DFT results

1. LaLuO₈Ta₂ in C2, #5, -3.6% biaxial strain in the (100) plane, other dimensions held: HSE06@PBE computed band gap 5.94 eV
2. O₆Sr₂TiZr in P4/mcc, #124: MACE-MPA-0 (machine-learned potential) formation energy from the elements -3.32 eV per atom
3. Rb3TaNb2O9 in Cm: r2SCAN meta-GGA computed band gap 2.68 eV
4. As₄Sr₃ in Fdd2, #43: DFT (PBE) formation energy from the elements -0.96 eV per atom
5. BiI in Fm3̄m, #225: DFT-LDA (remark: doubtful: it includes the strain energy of another functional's geometry) energy difference ΔE with respect to the C2/m phase 495.3 meV per atom
6. AlCuFN in P3m1, #156: PET-MAD-S 1.6 (machine-learned potential) formation energy from the elements -1.50 eV per atom
7. Be₃Mg₃S₈Zn₂ in C2/m, #12: WC CBM effective mass 0.63 m_e
8. CaF2 in Fm-3m: PET-MAD-S 1.6+D3(BJ) (machine-learned potential) formation energy from the elements -4.31 eV per atom; vs experiment: formation enthalpy -290.3 kcal/mol, or -4.196 eV/atom
9. delafossite CoO₂Pt: r2SCAN meta-GGA N(E) within ~0.2 eV of E_F 0.121 states/eV per atom
10. Al₂LuO₆Sc in P2₁/c, #14: r2SCAN meta-GGA formation energy from the elements -3.40 eV per atom
11. cubic perovskite F₃RbZn, +2.25% shear strain between [110] and [001]: HSE06@PBE computed minimum direct band gap 7.426 eV
12. rhombohedral GeSe, +2% biaxial strain in the (0001) plane, other dimensions held: GW (G0W0 from PBE) computed band gap 0.29 eV; vs experiment: unstrained GeSe (Pnma): band gap 1.08 eV (powder, optical reflectance)
13. LaO₄Ta in P4̄m2, #115: SevenNet-0 (machine-learned potential) lowest zone-center optical phonon frequency (negative if imaginary) -156.8 1/cm
14. Li2NiZrO4 in C2/m, -0.8% uniaxial strain along [010]: rigid-ion Morse (force field) V/N 10.1 Å3/atom
15. MoSi₄V in C2/m, #12: SevenNet-0 (machine-learned potential) Voigt–Reuss–Hill shear modulus 71.95 GPa, E_Hill 192.8 GPa, Poisson's ratio (Hill) 0.340, longitudinal wave velocity of the polycrystalline aggregate 7.411 km/s, aggregate shear-wave velocity V_S 3.647 km/s, θ_D from the mean sound velocity 515.1 K
16. GaInPSb in Ima2, #46: DFT (PBEsol) (remark: doubtful: it includes the strain energy of another functional's geometry) formation energy from the elements -0.12 eV per atom
17. B8N6PAs in Pmm2, at 3 GPa: PBE+D3(BJ) lattice parameter a 2.683 Å, unit-cell parameter b 12.34 Å, cell parameter along the c axis 4.767 Å, crystal density 2.908 g/cm^3, nearest-neighbor distance averaged over all atoms 1.518 Å, shortest N nearest-neighbour distance 1.354 Å
18. BiBrCaMn in Pmm2, #25: r2SCAN meta-GGA (remark: not the ground state) net magnetic moment μ 1.25 Bohr magnetons per atom
19. Au₃Ge₄PdSr₂ in Ibam, #72, Ibam order with 25% unlike pairs: DFT (PBEsol) V/N 20.6 Å3/atom
20. Ba₂O₆SnTi in P4mm, #99: revPBE (remark: doubtful: it includes the strain energy of another functional's geometry) energy difference ΔE with respect to the Pmm2 phase -9.45 meV per atom
21. Co2Ge in Pnma, -0.75% uniaxial strain along [100]: PET-OMat-S (machine-learned potential) V/N 11.5 Å3/atom
22. AuBi in P3m1, #156, on the lattice of AuIn: revTPSS computed band gap 0.00 eV
23. Cl₄CuGa in Cmmm, #65: DFT (PBEsol) computed minimum direct band gap 0.176 eV
24. CsMg₈Y in C2/m, #12: DFT (PBE) N(E) within ~0.2 eV of E_F 0.792 states/eV per atom
25. O₈Si₃Sn in P4̄m2, #115: r2SCAN meta-GGA (remark: doubtful) directionally averaged hole effective mass (harmonic mean) 2.342 m_e
26. CsCuN₂Sn in P4̄m2, #115: PET-MAD-S 1.6 (machine-learned potential) formation energy from the elements 0.34 eV per atom
27. CoCuMo₂ in P3m1, #156: r2SCAN meta-GGA computed band gap 0.00 eV
28. AlAuO₁₂Sb₄ in P2/m, #10, +1.6% biaxial strain in the (010) plane: DFT (PBE) lattice parameter a 4.645 Å, unit-cell parameter b 9.209 Å, cell parameter along the c axis 5.331 Å, crystal density 6.575 g/cm^3, nearest-neighbor distance averaged over all atoms 2.034 Å, shortest O nearest-neighbour distance 1.971 Å
29. CaFCl in P4/nmm, -1.5% biaxial strain in the (001) plane: DFT-LDA V/N 15.6 Å3/atom; vs experiment: unstrained CaFCl (P4/nmm): volume 17.23 Å³/atom (diffraction)
30. Al₃O₆V in R3, #146: PET-OMat-S (machine-learned potential) elastic stiffness coefficient c44 105.5 GPa
31. O₆Si₂Ti in C2, #5: LDA+U directionally averaged hole effective mass (harmonic mean) 2.703 m_e
32. Au₃Cu₄NiSn₄ in Amm2, #38: SevenNet-l3i5 (machine-learned potential) bulk modulus B 98 GPa